When Zn5Se4Te in I-4m2, No. 119 (-1% biaxial strain in the (100) plane) is calculated with r2SCAN (remark: without LO-TO splitting), the ω_max(Γ) is 237 cm-1.
We ran PBEsol on Ti3Cu in Pm-3n and found that its average volume per atom is 15 Å3/atom. As measured, Ti3Cu (P4/mmm) has a volume of 15.53 Å³/atom (diffraction).